DFT results

| Crystal | Symmetry | Method | Result | measured |
|---|---|---|---|---|
| NaAgS (sodium silver sulfide) | C2/m, No. 12 | DFT (r2SCAN) | energy relative to competing phases 9 meV atom⁻¹ | - |
| B2 Ba3 O9 W1 | Cm, No. 8 | DFT (r2SCAN) | formation energy -2.85 eV atom⁻¹ | - |
| FeCo4Ge3 | Im-3m | DFT (r2SCAN) | ρ_calc 8.96 g/cm3; cohesive energy per atom 4.46 eV atom⁻¹; total density of states (TDOS) at E_F 0.128 per eV per atom | - |
| YRh3B2 (yttrium rhodium boride) | P6/mmm, No. 191 | DFT (r2SCAN) | bulk modulus B_0 225 GPa | - |
| MgFe2Ge2 | I4/mmm | DFT (PBE) | maximum on-site magnetic moment 1.81 μ_B; μ_0M_s 0.53 T; absolute spin polarisation at the Fermi level 15 %; energy of the lowest non-ferromagnetic order relative to the ferromagnetic state 1 meV per magnetic atom | - |
| monoclinic lithium metazirconate | C2/c, No. 15 | r2SCAN0 | theoretical min. direct gap 6.75 eV; ρ_calc 4.26 g/cm3; energy relative to competing phases -14 meV atom⁻¹ | smallest direct gap 5.5 eV (powder, UV-vis diffuse reflectance), density 4150 kg/m³ (298 K, theoretical density) |
| La-Ir compound LaIr5 | P6/mmm, No. 191 | the RPA on formation and cohesion (on PBEsol's orbitals) | ACFDT-RPA formation energy -0.22 eV atom⁻¹ | - |
| ThMgNi4 | F-43m | DFT (r2SCAN) | atomic volume 14.6 A^3/atom | - |